α-calcium by PBEsol -> a-axis lattice constant 5.456 Å, crystallographic density D$_{x}$ 1.639 g cm⁻³, average nearest-neighbor distance 3.858 Å, minimum Ca–neighbor distance d$_{min}$ 3.858 Å [observed: a = 5.59 Å, density 1550 kg/m³ (α fcc, 298 K)]
Co$_{7}$Pd$_{6}$Pt (P4/mmm), pressure: 4 GPa by PBEsol -> a-axis lattice constant 2.619 Å, c 25.50 Å, crystallographic density D$_{x}$ 11.83 g cm⁻³, average nearest-neighbor distance 2.596 Å, minimum distance from Co to its nearest neighbors 2.592 Å, longest Co–neighbour distance in the first coordination sphere 2.619 Å
As$_{2}$Cu$_{3}$I$_{2}$Ta (Cmm2), pressure: 6 GPa by PBEsol -> a-axis lattice constant 7.945 Å, unit-cell edge length b 7.650 Å, c 5.526 Å, crystallographic density D$_{x}$ 7.665 g cm⁻³, average nearest-neighbor distance 2.411 Å, minimum distance from As to its nearest neighbors 2.337 Å
ordered PbS$_{0.6}$Te$_{0.4}$ (R$\bar{3}$m), biaxial ε$_{∥}$ = +1.6%, (0001) plane by PBEsol -> a-axis lattice constant 4.394 Å, c 51.95 Å, crystallographic density D$_{x}$ 7.957 g cm⁻³, average nearest-neighbor distance 3.030 Å, minimum distance from Te to its nearest neighbors 3.201 Å, longest Te–neighbour distance in the first coordination sphere 3.204 Å
CoNiRuSi$_{6}$ (Imm2) by LDA -> a-axis lattice constant 3.770 Å, unit-cell edge length b 5.505 Å, c 11.43 Å, crystallographic density D$_{x}$ 5.420 g cm⁻³, average nearest-neighbor distance 2.308 Å
body-centered cubic germanium (Im$\bar{3}$m), pressure: 0.5 GPa by PBE -> a-axis lattice constant 3.369 Å, crystallographic density D$_{x}$ 6.310 g cm⁻³, average nearest-neighbor distance 2.917 Å, mean Ge-site bond distance (CN = 8) 2.917 Å [observed: Ge (cubic, Fd-3m) at ambient pressure: density 5.323 g/cm³ (298 K)]
ordered Ge$_{1.5}$Si$_{1.5}$N$_{4}$ (P$\bar{6}$), biaxial ε$_{∥}$ = -1.2%, (0001) plane by PBEsol -> a-axis lattice constant 7.741 Å, c 3.011 Å, crystallographic density D$_{x}$ 4.401 g cm⁻³, average nearest-neighbor distance 1.756 Å, minimum distance from Si to its nearest neighbors 1.722 Å, longest Si–neighbour distance in the first coordination sphere 1.751 Å
ordered Sb$_{2}$Se$_{2.5}$S$_{0.5}$, isolated sheet, uniaxial ΔL/L$_{0}$ = +0.8% along the in-plane direction orthogonal to a shortest lattice vector by PBEsol -> a-axis lattice constant 3.909 Å, unit-cell edge length b 14.21 Å, average nearest-neighbor distance 2.608 Å, distance between the outermost atomic planes 6.813 Å, minimum distance from Se to its nearest neighbors 2.617 Å, longest Se–neighbour distance in the first coordination sphere 3.157 Å
HfO$_{7}$Sr$_{3}$Ti (I4mm), ε_[001] = -1.5%, uniaxial by PBEsol -> a-axis lattice constant 4.020 Å, c 20.14 Å, crystallographic density D$_{x}$ 6.136 g cm⁻³, average nearest-neighbor distance 2.111 Å, minimum distance from O to its nearest neighbors 1.899 Å, longest O–neighbour distance in the first coordination sphere 2.066 Å
CsGeNiO$_{4}$ (P6$_{3}$) by PBE+U -> a-axis lattice constant 5.562 Å, c 9.441 Å
InGaPAs (Pm), +2.4% biaxial strain in the (100) plane by PBEsol -> a-axis lattice constant 5.605 Å, unit-cell edge length b 4.165 Å, c 8.370 Å, crystallographic density D$_{x}$ 4.936 g cm⁻³, average nearest-neighbor distance 2.444 Å, minimum distance from In to its nearest neighbors 2.546 Å
ordered K$_{0.5}$Li$_{0.5}$NbO$_{3}$ (R32), pressure: 8 GPa by PBEsol -> a-axis lattice constant 5.363 Å, c 13.58 Å, crystallographic density D$_{x}$ 4.829 g cm⁻³, average nearest-neighbor distance 2.027 Å, minimum distance from Nb to its nearest neighbors 1.946 Å, longest Nb–neighbour distance in the first coordination sphere 1.984 Å
ordered Mn$_{3}$In$_{0.5}$Ga$_{0.5}$C (P4/mmm), biaxial ε$_{∥}$ = +1.5%, (001) plane by PBE -> a-axis lattice constant 3.919 Å, c 7.769 Å, crystallographic density D$_{x}$ 7.491 g cm⁻³, average nearest-neighbor distance 2.102 Å, minimum distance from Mn to its nearest neighbors 1.927 Å, longest Mn–neighbour distance in the first coordination sphere 1.964 Å
ordered AgInSe$_{0.5}$Te$_{1.5}$ (C2), biaxial ε$_{∥}$ = -1.2%, (001) plane by PBEsol -> a-axis lattice constant 13.79 Å, unit-cell edge length b 6.264 Å, c 6.402 Å, crystallographic density D$_{x}$ 6.072 g cm⁻³, average nearest-neighbor distance 2.657 Å, minimum distance from Te to its nearest neighbors 2.723 Å
N$_{2}$TiVW$_{2}$ (C222$_{1}$), biaxial ε$_{∥}$ = -3%, (001) plane by r2SCAN -> a-axis lattice constant 5.786 Å, unit-cell edge length b 7.540 Å, c 6.096 Å, crystallographic density D$_{x}$ 12.35 g cm⁻³, average nearest-neighbor distance 2.036 Å, minimum distance from W to its nearest neighbors 2.053 Å
AlN$_{6}$Sc$_{5}$ (P2/m) by PBEsol -> a-axis lattice constant 5.413 Å, unit-cell edge length b 3.120 Å, c 7.638 Å, crystallographic density D$_{x}$ 4.323 g cm⁻³, average nearest-neighbor distance 2.186 Å, β (conventional cell) 90.31 °
hexagonal zinc sulphide by PBEsol -> a-axis lattice constant 3.781 Å, c 6.206 Å, crystallographic density D$_{x}$ 4.212 g cm⁻³, average nearest-neighbor distance 2.318 Å [observed: a = 3.82, c = 6.25 Å (wurtzite), density 4.09 g/cm³ (wurtzite 2H, X-ray density)]
Al$_{4}$Bi$_{2}$O$_{9}$ (Pbam) by PBEsol -> a-axis lattice constant 7.692 Å, unit-cell edge length b 8.151 Å, c 5.709 Å, crystallographic density D$_{x}$ 6.215 g cm⁻³, average nearest-neighbor distance 1.858 Å, minimum distance from Al to its nearest neighbors 1.746 Å [observed: a = 7.725, b = 8.116, c = 5.698 Å (300 K, diffraction, on the paper's own axes), density 6220 kg/m³]
Al$_{2}$ClGa$_{2}$La$_{3}$ (Cm), ε_[010] = +0.8%, uniaxial by PBEsol -> a-axis lattice constant 11.30 Å, unit-cell edge length b 11.64 Å, c 8.057 Å, crystallographic density D$_{x}$ 5.665 g cm⁻³, average nearest-neighbor distance 2.777 Å, minimum distance from Cl to its nearest neighbors 2.824 Å
ordered In$_{0.5}$Ga$_{0.5}$Se (P$\bar{3}$m1), biaxial ε$_{∥}$ = -1.2%, (0001) plane by PBE+D3(BJ) -> a-axis lattice constant 3.847 Å, c 16.52 Å, crystallographic density D$_{x}$ 5.372 g cm⁻³, average nearest-neighbor distance 2.561 Å, minimum distance from Ga to its nearest neighbors 2.503 Å, longest Ga–neighbour distance in the first coordination sphere 2.620 Å
TiAu4 (I4/m) by PBE -> a-axis lattice constant 6.578 Å, c 4.004 Å, crystallographic density D$_{x}$ 16.02 g cm⁻³, average nearest-neighbor distance 2.830 Å [observed: a = 6.459 Å (NiMo4 type)]
ordered Rb$_{2}$K$_{0.5}$Na$_{0.5}$AuO (P4/mmm), biaxial ε$_{∥}$ = -1.5%, (001) plane by PBEsol -> a-axis lattice constant 5.467 Å, c 9.659 Å, crystallographic density D$_{x}$ 4.773 g cm⁻³, average nearest-neighbor distance 2.753 Å, minimum distance from K to its nearest neighbors 2.597 Å, longest K–neighbour distance in the first coordination sphere 2.597 Å
1T-nickel ditelluride (P$\bar{3}$m1) by rev-vdW-DF2 -> a-axis lattice constant 3.864 Å, c 5.255 Å, crystallographic density D$_{x}$ 7.671 g cm⁻³, average nearest-neighbor distance 2.591 Å [observed: a = 3.869, c = 5.308 Å (melonite, cadmium iodide type), density 7.575 g/cm³ (melonite, X-ray density)]
Au$_{2}$P$_{2}$Si (Cmcm), pressure: 3 GPa by r2SCAN -> a-axis lattice constant 3.112 Å, unit-cell edge length b 11.14 Å, c 11.03 Å, crystallographic density D$_{x}$ 8.405 g cm⁻³, average nearest-neighbor distance 2.276 Å, minimum distance from P to its nearest neighbors 2.134 Å
Cr$_{3}$LiO$_{8}$ (Pnnm), ε_[001] = +2%, uniaxial by r2SCAN (remark: not the ground state) -> a-axis lattice constant 6.172 Å, unit-cell edge length b 8.152 Å, c 5.556 Å, crystallographic density D$_{x}$ 3.456 g cm⁻³, average nearest-neighbor distance 1.691 Å, minimum distance from Cr to its nearest neighbors 1.572 Å
CoGeNi$_{3}$Si$_{3}$ (Pm), pressure: 3 GPa by PBEsol -> a-axis lattice constant 5.175 Å, unit-cell edge length b 3.238 Å, c 5.653 Å, crystallographic density D$_{x}$ 6.870 g cm⁻³, average nearest-neighbor distance 2.263 Å, minimum distance from Ge to its nearest neighbors 2.301 Å
GeNiPtSi (P2$_{1}$/m), ε_[100] = +2%, uniaxial by PBE -> a-axis lattice constant 5.484 Å, unit-cell edge length b 3.539 Å, c 6.064 Å, crystallographic density D$_{x}$ 10.00 g cm⁻³, average nearest-neighbor distance 2.391 Å, minimum distance from Ge to its nearest neighbors 2.385 Å
CrO$_{2}$Pd (C2/m) by PBE -> a-axis lattice constant 5.001 Å, unit-cell edge length b 2.977 Å, c 6.319 Å, crystallographic density D$_{x}$ 6.952 g cm⁻³, average nearest-neighbor distance 1.992 Å, β (conventional cell) 104.7 °
ordered Ca$_{3}$AsCl$_{1.5}$Br$_{1.5}$ (Pmmm), biaxial ε$_{∥}$ = -4.5%, (001) plane by PBEsol -> a-axis lattice constant 5.465 Å, unit-cell edge length b 5.574 Å, c 11.71 Å, crystallographic density D$_{x}$ 3.429 g cm⁻³, average nearest-neighbor distance 2.740 Å, minimum distance from Br to its nearest neighbors 2.733 Å
ordered Hf$_{0.5}$Zr$_{0.5}$Mo$_{2}$N$_{3}$ (P312), biaxial ε$_{∥}$ = +0.5%, (0001) plane by r2SCAN -> a-axis lattice constant 5.084 Å, c 5.736 Å, crystallographic density D$_{x}$ 9.538 g cm⁻³, average nearest-neighbor distance 2.202 Å, minimum distance from Zr to its nearest neighbors 2.259 Å, longest Zr–neighbour distance in the first coordination sphere 2.259 Å
Sc3In2N5 (R-3m), -3.6% uniaxial strain along [0001] by PBEsol -> a-axis lattice constant 3.260 Å, c 37.51 Å, crystallographic density D$_{x}$ 6.271 g cm⁻³, average nearest-neighbor distance 2.242 Å, minimum distance from In to its nearest neighbors 2.298 Å, longest In–neighbour distance in the first coordination sphere 2.299 Å
Bi$_{3}$SbTe$_{6}$ (R3m) by PBE+D3(BJ) -> a-axis lattice constant 4.357 Å, c 60.36 Å, crystallographic density D$_{x}$ 7.602 g cm⁻³, average nearest-neighbor distance 3.084 Å, minimum distance from Sb to its nearest neighbors 3.019 Å, longest Sb–neighbour distance in the first coordination sphere 3.163 Å